{"compound": "Cs2AuBr", "space_group": "P4/mmm, #123", "method": "HSE", "remark": "without LO-TO splitting", "highest phonon wavenumber at q = 0 (without LO–TO splitting) [cm^-1]": 71}
{"compound": "RuAuZnSn", "space_group": "F-43m", "method": "HSE", "remark": "doubtful: differences from other cells or methods may come from unequal k-meshes, smearings or other settings; without LO-TO splitting", "highest phonon wavenumber at q = 0 (without LO–TO splitting) [cm^-1]": 163}
{"compound": "Ge3Si5", "space_group": "R3m, #160", "method": "HSE", "remark": "without LO-TO splitting", "highest phonon wavenumber at q = 0 (without LO–TO splitting) [cm^-1]": 503}
{"compound": "Ti3Mo2Si2C7", "space_group": "R3m, #160", "method": "GGA-PBEsol", "remark": "without LO-TO splitting", "highest phonon wavenumber at q = 0 (without LO–TO splitting) [cm^-1]": 796}
{"compound": "Au2HgSiS2Se2", "space_group": "Fmm2, #42", "method": "GGA-PBEsol", "remark": "without LO-TO splitting", "highest phonon wavenumber at q = 0 (without LO–TO splitting) [cm^-1]": 452}
{"compound": "2H-WS2", "system": "pressurized to 4 GPa", "experiment": "WS2 (P63/mmc): highest zone-centre phonon = 438 cm⁻¹ (at 300 K, by infrared reflectance, on a pressed pellet)", "method": "rev-vdW-DF2", "remark": "without LO-TO splitting", "highest phonon wavenumber at q = 0 (without LO–TO splitting) [cm^-1]": 443}
{"compound": "AuPdIn2", "space_group": "Pm, #6", "method": "SevenNet-0 (machine-learned potential)", "remark": "doubtful; without LO-TO splitting", "highest phonon wavenumber at q = 0 (without LO–TO splitting) [cm^-1]": 141}
{"compound": "palmierite-type Sr3V2O8", "system": "+1.5% biaxial strain parallel to (10-10)", "method": "GGA-PBEsol", "remark": "without LO-TO splitting", "highest phonon wavenumber at q = 0 (without LO–TO splitting) [cm^-1]": 874}
{"compound": "RbScSbH", "space_group": "P3m1", "method": "SevenNet-0+D3(BJ) (machine-learned potential)", "remark": "without LO-TO splitting", "highest phonon wavenumber at q = 0 (without LO–TO splitting) [cm^-1]": 1130}
{"compound": "ZrNi2Si2", "space_group": "I4/mmm, #139", "method": "PET-OMat-S (machine-learned potential)", "remark": "without LO-TO splitting", "highest phonon wavenumber at q = 0 (without LO–TO splitting) [cm^-1]": 483}
{"compound": "VPd3Se4", "space_group": "P-43m", "method": "PET-OMat-S (machine-learned potential)", "remark": "without LO-TO splitting", "highest phonon wavenumber at q = 0 (without LO–TO splitting) [cm^-1]": 324}
{"compound": "HfFe5", "space_group": "F-43m", "system": "+2.4% uniaxial strain along [110]", "method": "r²SCAN", "remark": "without LO-TO splitting", "highest phonon wavenumber at q = 0 (without LO–TO splitting) [cm^-1]": 402}
{"compound": "AgNCO", "space_group": "Cmcm, #63", "system": "+1% biaxial strain parallel to (100)", "method": "MACE-MPA-0+D3(BJ) (machine-learned potential)", "remark": "doubtful: it relaxed to a cell whose proportions differ from the given one's by over 8%; without LO-TO splitting", "highest phonon wavenumber at q = 0 (without LO–TO splitting) [cm^-1]": 2028}
{"compound": "Hf2TiTe6", "space_group": "P-3m1, #164", "system": "-2% biaxial strain parallel to (0001)", "method": "r²SCAN+D3(BJ)", "remark": "without LO-TO splitting", "highest phonon wavenumber at q = 0 (without LO–TO splitting) [cm^-1]": 267}
{"compound": "Sc3C2", "space_group": "P-3m1", "system": "at 15 GPa", "method": "MACE-MPA-0 (machine-learned potential)", "remark": "doubtful: it relaxed to a cell whose proportions differ from the given one's by over 8%; without LO-TO splitting", "highest phonon wavenumber at q = 0 (without LO–TO splitting) [cm^-1]": 577}
{"compound": "ZrTa2Nb3", "space_group": "P4/mmm, #123", "method": "SevenNet-0 (machine-learned potential)", "remark": "without LO-TO splitting", "highest phonon wavenumber at q = 0 (without LO–TO splitting) [cm^-1]": 145}